Simulation summary

Task: estimate the LDA result for the tetragonal Cu3SbTe4(100) surface in I-42m (15.1 Å film).
Answer: D(E) averaged from about 0.2 eV below to about 0.2 eV above E_F 0.552 states/eV per atom

Q: What does r2SCAN+D4 give for a two-dimensional crystal of hexagonal AsSeCl in P6_3mc (2 layers) (remark: doubtful)?
A: The IP is 7.03 eV.

Q: What does HSE06 give for the hexagonal Ta(0001) surface in P6_3/mmc (5.0 Å film)?
A: The D(E) averaged from about 0.2 eV below to about 0.2 eV above E_F is 0.914 states/eV per atom.

Q: What does LDA give for the tetragonal Ti3Sn(100) surface in I4/mmm (6.0 Å film)?
A: The WF is 4.08 eV.

Task: estimate the HSE06 result for the (0001) surface of Ba3Sr3Ca in P63/m (3.4 Å film).
Answer: WF 2.37 eV

Q: What does r2SCAN give for the tetragonal Ca4FeO5(001) surface in I4/m (9.4 Å film) (remark: doubtful: the run may have ended in a false, metastable or unconverged electronic or spin state)?
A: The IP is 1.68 eV.

Q: What does PBEsol give for a neutral Tl vacancy in DyTl in Pm-3m (32-atom cell) (remark: doubtful: the cells may be in different spin or electronic states, so their differences needn't come from the stated change)?
A: The D(E) averaged from about 0.4 eV below to about 0.4 eV above E_F is 2.807 states/eV per atom, the electron spin polarization in an energy window around E_F is -74.35 %, the net μ_spin per cell is 74.12 μB and the max. atomic spin moment m_s is 4.593 μB.

Q: What does TM give for the tetragonal BaRu2BP(100) surface in I4mm (6.0 Å film) (remark: doubtful: it includes the strain energy of another functional's geometry)?
A: The surface energy γ is 1.95 J/m^2.

Q: What does PBEsol give for a Pt_Rh center (8-fold site) in rhombohedral Sc3Rh4Ga in R-3m (1 in 16)?
A: The D(E) averaged from about 0.4 eV below to about 0.4 eV above E_F is 0.409 states/eV per atom.

Task: estimate the LDA result for a two-dimensional crystal of monoclinic ZrSnS4 in C2/m (1 layer).
Answer: hole conductivity effective mass (directional harmonic mean) 0.416 m0

Q: What does r2SCAN give for the (010) surface of WGeAs in C2/m (9.8 Å film)?
A: The mean nearest-neighbor separation is 2.533 Å, the film thickness (nucleus to nucleus) is 8.520 Å and the min. internuclear distance is 2.445 Å.

Q: What does PBEsol+DMFT give for a Cr_Mn center in tetragonal KMnF3 in I4/mcm (1 in 8)?
A: The max. long-lived d moment (PM state) is 4.913 μB and the highest instantaneous on-site magnetic moment of the d electrons is 4.921 μB.

Q: What does PET-OMat-S (machine-learned potential) give for orthorhombic Au4InSn2Sb in Pmm2?
A: The formation enthalpy is -0.15 eV atom⁻¹.

Task: estimate the r2SCAN result for a Fe_Co center (9-fold site) in orthorhombic Y6Co2Zn in Immm (1 in 8) (remark: doubtful).
Answer: cell parameter a 9.333 Å, b-axis length 9.654 Å, unit-cell parameter c 9.936 Å, mean shortest interatomic distance from the doping site 2.152 Å and volume change per atom 2.148 %

Task: estimate the PBEsol result for a Ge_Sn center in orthorhombic Ni2SnAs in Pmmn (1 in 8).
Answer: D(E) averaged from about 0.4 eV below to about 0.4 eV above E_F 0.515 states/eV per atom

Q: What does HSE06 give for the tetragonal TaPt(110) surface in P4/nmm (7.1 Å film) (remark: doubtful)?
A: The D(E) averaged from about 0.2 eV below to about 0.2 eV above E_F is 0.534 states/eV per atom.

Q: What does PBEsol give for a V_Si^{0} center (site 2 of 3) in tetragonal Zr2CoPt3Si4 in P-4m2 (40-atom cell) (remark: doubtful)?
A: The net μ_spin per cell is 0.000 μB.

Measurements on undoped BeO (wurtzite, P63mc) find a band gap of 10.6 eV.
Task: estimate the HSE06 result for a Pt_Be center in tetragonal BeO in P4_2/mnm (12.5% Pt) (remark: doubtful).
Answer: computed widest gap in the density of states around E_F 2.024 eV

Task: estimate the HSE06 result for the (11-20) surface of HgZn2Se2Te in P3m1 (8.4 Å film).
Answer: computed minimum direct energy gap 2.011 eV

Task: estimate the TASK result for an Ag_Ca^{0} center in tetragonal CaAg2Si2 in I4/mmm (25-atom cell).
Answer: D(E) averaged from about 0.4 eV below to about 0.4 eV above E_F 0.289 states/eV per atom

Task: estimate the r2SCAN+SOC result for a Si_Sb center in rhombohedral PdPt2Sb2 in R-3m (1 in 14) (remark: doubtful: it includes the strain energy of another functional's geometry).
Answer: substitution energy E_sub -0.26 eV

Task: estimate the HSE06 result for orthorhombic Sr2ZnPBi in Cmc2_1 (remark: doubtful: it includes the strain energy of another functional's geometry).
Answer: formation enthalpy -0.91 eV atom⁻¹

Task: estimate the GAM result for a (101) film of Sc5Cu4Al (about 13 Å thick ({510} on the underlying cubic axes), with Ag for the outermost Cu) (remark: doubtful).
Answer: WF 3.57 eV

Q: What does r2SCAN give for the orthorhombic MgYRh(010) surface in Pnma (8.1 Å film)?
A: The surface energy γ is 1.25 J/m^2.

Task: estimate the PBEsol result for the tetragonal Mg3TiNi4(110) surface in P4/mmm (10.5 Å film).
Answer: surface energy γ 1.50 J/m^2

Q: What does PBEsol give for Sc2Bi in P4/nmm?
A: The atomic volume is 23.7 Å³ per atom.

Q: What does HSE06 give for the tetragonal RaMnSbF(100) surface in P4/nmm (9.0 Å film) (remark: not the ground state)?
A: The D(E) averaged from about 0.2 eV below to about 0.2 eV above E_F is 0.242 states/eV per atom, the electron spin polarization in an energy window around E_F is 91.78 % and the max. atomic spin moment m_s is 4.094 μB.

Task: estimate the optB88-vdW result for LiO3 in Imm2.
Answer: D(E) averaged from about 0.2 eV below to about 0.2 eV above E_F 0.195 states/eV per atom and mean magnitude of the group velocity on the Fermi surface 3.428 10⁵ m/s

Q: What does PBEsol+SOC give for CuAgB2F10 in P4?
A: The D(E) averaged from about 0.4 eV below to about 0.4 eV above E_F is 0.330 states/eV per atom, the max. atomic spin moment m_s is 0.706 μB and the largest orbital moment magnitude on any atom is 0.104 μB.

Q: What does r2SCAN give for a Sn_As center (site 2 of 2) in orthorhombic In4As3Sb in Pmm2 (1 in 12)?
A: The substitution energy E_sub is 1.44 eV.

Task: estimate the LDA result for TaS2 in R-3m.
Answer: D(E) averaged from about 0.4 eV below to about 0.4 eV above E_F 0.461 states/eV per atom

Q: What does r2SCAN give for monoclinic IrPd3Ge2Si2 in Pm?
A: The D(E) averaged from about 0.4 eV below to about 0.4 eV above E_F is 0.244 states/eV per atom.